{"formula": "AlGaB10N10As2", "sg": "#1", "xc": "r2SCAN+D3(BJ)-ATM", "volume per atom [Å^3/atom]": 12}
{"formula": "Cs2TiCl3Br3", "sg": "R3m", "xc": "DFT-PBEsol", "volume per atom [Å^3/atom]": 32}
{"formula": "ordered AlAs0.5Sb0.5", "sg": "#8", "xc": "PBE+D4", "volume per atom [Å^3/atom]": 26}
{"formula": "LiFeAs", "sg": "P4/nmm", "xc": "SevenNet-l3i5 (machine-learned potential)", "remark": "doubtful: it relaxed to a cell whose proportions differ from the given one's by over 8%", "volume per atom [Å^3/atom]": 15, "measured": "volume = 14.94 Å³/atom (100 K, diffraction)"}
{"formula": "PtAl2", "sg": "#140", "xc": "DFT (r2SCAN)", "volume per atom [Å^3/atom]": 16, "measured": "PtAl2 (Fm-3m): volume = 17.20 Å³/atom (diffraction)"}
{"formula": "CuCrTe2", "sg": "#115", "xc": "rev-vdW-DF2", "volume per atom [Å^3/atom]": 24}
{"formula": "TaWN2", "sg": "#44", "xc": "PET-OMat-S (machine-learned potential)", "volume per atom [Å^3/atom]": 11}
{"formula": "ordered Ge0.375Sn0.5Si0.125", "sg": "#8", "xc": "DFT-PBEsol", "volume per atom [Å^3/atom]": 28}
{"formula": "rutile TiO2", "sg": "P42/mnm", "xc": "DFT (r2SCAN)", "volume per atom [Å^3/atom]": 10, "measured": "volume = 10.39 Å³/atom (diffraction)"}
{"formula": "epsilon-Cu3Sn", "sg": "Pmmn", "xc": "PET-OMat-S (machine-learned potential)", "volume per atom [Å^3/atom]": 14, "measured": "volume = 14.05 Å³/atom (diffraction)"}
{"formula": "CdCl2", "sg": "#166", "xc": "DFT (LDA)", "volume per atom [Å^3/atom]": 22, "measured": "volume = 24.94 Å³/atom (diffraction)"}
{"formula": "TiW2ReS8", "sg": "#25", "xc": "r2SCAN+D3(BJ)", "volume per atom [Å^3/atom]": 18}
{"formula": "AuInNI", "sg": "#5", "xc": "DFT-PBE", "volume per atom [Å^3/atom]": 25}
{"formula": "W2MoSi5Ge", "sg": "P1", "xc": "PET-MAD-S 1.6 (machine-learned potential)", "volume per atom [Å^3/atom]": 14}
{"formula": "alpha-LiGaO2", "sg": "#166", "xc": "DFT-PBE", "volume per atom [Å^3/atom]": 9, "measured": "LiGaO2 (Pna21): volume = 10.75 Å³/atom (diffraction)"}
{"formula": "ordered Zn0.75Cd0.25Te", "sg": "#215", "xc": "DFT-PBE", "volume per atom [Å^3/atom]": 31}